Simulation summary

r2SCAN meta-GGA gives SrIr4In2Ge4 (I-42m) a formation energy of -0.5 eV/atom.
r2SCAN meta-GGA predicts that SrNiO2 (Pnma, orthorhombic) has a bulk modulus of 52 GPa.
r2SCAN meta-GGA predicts that LaAgO2 (R-3m) has a hole mass in the heaviest direction of 4.79 mₑ, a holes' distance to the next band at their edge of 0.13 eV, a holes' least distance to the next band, among the states near their edge of 0.00 eV and a distance from the holes' edge to the other spin's of 0.00 eV.
HSE06 hybrid DFT gives LiTi2N3 (Cmcm, orthorhombic) a volume of 11 Å³/atom.
r2SCAN+U gives MgCo2Al6O12 (I4_1/amd, tetragonal) a magnetic moment of 0.0 μB/atom.
r2SCAN meta-GGA gives Ti5SiSb3 (P6_3/mcm, hexagonal) a density of 6.61 g/cm³, an energy above competing phases of 13 meV/atom, a cohesive energy of 4.62 eV/atom and a states at Fermi level of 0.50 per eV per atom.
r2SCAN meta-GGA gives Tb2Ge2O7 (Fd-3m) a volume of 11 Å³/atom. In experiments on Tb2Ge2O7 (P41212), the volume is 13.32 Å³/atom (diffraction).
r2SCAN meta-GGA predicts that MgPd5Si (P4/mmm, tetragonal) has a volume of 15 Å³/atom.
r2SCAN+U gives Cu3Ge2Nb2O12 (P1, triclinic) a density of 5.61 g/cm³ and an energy above competing phases of 110 meV/atom.
r2SCAN meta-GGA gives NaMgAlB26C6N20(0001) surface (P3, trigonal) a surface energy of 0.1 J/m2.
r2SCAN+rVV10 gives CsScPt3 (P-3m1) a bulk modulus of 26 GPa.
r2SCAN+U gives the (201) surface of CuBeO2 (P42/mmc) (remark: may be polar) a surface energy of 1.5 J/m2.
r2SCAN meta-GGA predicts that Mn3Al (Fm-3m, cubic) has a density of 5.42 g/cm³, an energy above competing phases of 26 meV/atom, a cohesive energy of 3.48 eV/atom and a states at Fermi level of 0.70 per eV per atom.
r2SCAN+rVV10 predicts that Mg3Zn11O14 (R3, rhombohedral) has a density of 6.31 g/cm³, an energy above competing phases of 59 meV/atom and a cohesive energy of 4.18 eV/atom.
HSE06 hybrid DFT predicts that ordered Mg0.2Zn0.8O (Pna2_1, orthorhombic) has a computed least direct gap of 3.03 eV, a density of 5.10 g/cm³ and an energy above competing phases of 15 meV/atom. Experiment gives Mg0.2Zn0.8O (alloy, Fm-3m) a smallest direct gap of 4.73 eV (film, abstract says band gap).
r2SCAN meta-GGA gives Tl2Mg13Cd4Te18 (Pmm2) a magnetic moment of 0.0 μB/atom.
r2SCAN+rVV10 predicts that GdSb8(BF4)7F36 (Pm) (remark: the magnetic order is undecided) has a largest atomic moment of 6.76 μB, a magnetisation of 0.08 T and a lead of parallel spins over the best other order of 0.0 meV per magnetic atom.
r2SCAN+rVV10 predicts that AcOI (actinium oxide iodide) (P4/nmm, tetragonal) has a shear modulus of 23 GPa and a Young's modulus of 55 GPa.
r2SCAN meta-GGA predicts that MgTi3Fe2Zn (Cmmm, orthorhombic) has a bulk modulus of 94 GPa.
r2SCAN meta-GGA gives ordered Ge0.125Si0.875C (R3m, rhombohedral) a density of 3.56 g/cm³, an energy above competing phases of 132 meV/atom and a cohesive energy of 6.22 eV/atom.
r2SCAN meta-GGA predicts that Ti3TaC4 (Pm-3m, cubic) has a formation energy of -0.9 eV/atom.
r2SCAN meta-GGA predicts that YTcSi2 (Cmcm, orthorhombic) has a computed band gap of 0.0 eV.
r2SCAN meta-GGA predicts that TiMoC2 (R3m, rhombohedral) has a shear modulus of 219 GPa and a Young's modulus of 532 GPa.
the study of adsorption in HSE06+D4 (starting from r2SCAN's structures) gives the (100) surface of In3RhS6 (Fdd2) (slab: large) an adsorption energy of H by HSE06+D4 of 0.06 eV.